Calculations on Ca6Fe2O [Fm-3m] with GGA-PBEsol yield a V/N of 25 Å3/atom.
With HSE06, we obtain for Co4Pd5PtNi2 [P1] (P1-type order, 40% pairs of dissimilar atoms) (remark: doubtful: the cells may be in different spin or electronic states, so their differences needn't come from the stated change) a net magnetization of 1.0 Bohr magnetons per atom.
With PBE0-1/3, we obtain for PbHfO3 [R-3] a calculated E_g^dir of 6.172 eV. In the lab, PbHfO3 (perovskite, Pbam) shows a band gap of 3.4 eV (optical measurement).
With HSE06, we obtain for CuAg3Hg2Si2S8 [P1] (at p = 0.5 GPa) a lattice constant a of 6.524 angstrom, a unit-cell edge length b of 6.882 angstrom, a lattice parameter c of 7.690 angstrom, a crystallographic density D_x of 5.295 g/cm3, an average distance from each atom to its closest neighbor of 2.266 angstrom and a shortest Si–neighbor distance in the first coordination shell of 2.111 angstrom.